Computed values

ZnTe (P-3m1, No. 164)
functional: revM06
computed max. energy gap near EF: 3.492 eV
computed electronic gap between occupied and empty levels: 3.492 eV
expt.: ZnTe (F-43m): band gap 2.26 eV

Cs3MnH5 (I4/mcm, No. 140)
functional: HISS
computed max. energy gap near EF: 3.764 eV
computed electronic gap between occupied and empty levels: 3.764 eV
max. atomic spin moment ms: 3.836 μB

Ge4SSe3 (P2_1, No. 4)
functional: DFT-HSE06
computed max. energy gap near EF: 1.492 eV
computed electronic gap between occupied and empty levels: 1.492 eV
expt.: GeS0.25Se0.75 (alloy, Pnma): band gap 1.27 eV (nanostructure, diffuse reflectance)

2H ε-GaSe, Sn replacing Se (Sn_{Se}) (site 1 of 2), 1 in 16
functional: HSE06+D3(BJ)
remark: doubtful
computed max. energy gap near EF: 0.716 eV
expt.: undoped GaSe (layered bulk, P-6m2): band gap 2.1 eV (photoluminescence)

BaPbHf2O6 (Pmm2), N substituting for O (site 4 of 4), 16.7% N
functional: LAK
computed max. energy gap near EF: 1.147 eV
computed electronic gap between occupied and empty levels: 0.000 eV

CaCoAsO4F (C2/c, No. 15), neutral antisite Ca on the Co sublattice (Ca_{Co}), 32-atom cell
functional: DFT-r2SCAN
computed max. energy gap near EF: 1.663 eV
computed electronic gap between occupied and empty levels: 1.663 eV

ZnMoO4 (C2/m, No. 12), Cl replacing O (Cl_{O}) (site 3 of 5), 1 in 16
functional: DD-PBE0
computed max. energy gap near EF: 3.604 eV
computed electronic gap between occupied and empty levels: 3.604 eV
total spin magnetic moment of the cell: 1 μB
max. atomic spin moment ms: 0.502 μB
expt.: undoped ZnMoO4 (wolframite, P2/c): band gap 3.22 eV

HBiSe2O6, neutral O vacancy (V_{O}) (site 5 of 6) in a sheet, 30-atom cell
functional: HISS
computed max. energy gap near EF: 3.832 eV
computed electronic gap between occupied and empty levels: 3.832 eV

α-AgGaO2, Te replacing Ga (Te_{Ga}), 1 in 13
functional: DFT-HSE06
computed max. energy gap near EF: 1.595 eV
computed electronic gap between occupied and empty levels: 0.000 eV
expt.: undoped AgGaO2 (R-3m): optical gap 2.4 eV (powder, optical onset)

Ba2LaTaO6 (C2/m), Mn substituting for Ta, 1 in 4
functional: DFT-PBEsol
computed max. energy gap near EF: 1.291 eV
computed electronic gap between occupied and empty levels: 0.000 eV

H-type La2Si2O7 (P-1)
functional: PBEsol0
computed max. energy gap near EF: 7.410 eV
computed electronic gap between occupied and empty levels: 7.410 eV

Ba2ZnSi2O7 (C2/c, No. 15), S replacing O (S_{O}) (site 4 of 4), 1 in 14
functional: DFT-PBEsol
computed max. energy gap near EF: 3.697 eV
computed electronic gap between occupied and empty levels: 3.697 eV

HfZr3S3Se5 (Cm, No. 8)
functional: DFT (LDA)
computed max. energy gap near EF: 0.372 eV
computed electronic gap between occupied and empty levels: 0.372 eV

ScAgPtO4 (Imma, No. 74)
functional: TASK
computed max. energy gap near EF: 1.452 eV
computed electronic gap between occupied and empty levels: 1.452 eV

Sn6SiO8 (F-43m, No. 216), vanadium replacing Si, 1 in 4
functional: DFT-HSE06
remark: doubtful: a missing or small moment may come from starting with too little spin, or none
computed max. energy gap near EF: 2.103 eV
computed electronic gap between occupied and empty levels: 0.000 eV

Al2S3 (R-3, No. 148), neutral S vacancy (V_{S}), 70-atom cell
functional: r2SCAN+D3(BJ)-ATM
computed max. energy gap near EF: 1.806 eV
computed electronic gap between occupied and empty levels: 1.806 eV
expt.: undoped Al2S3 (P61): band gap 4.1 eV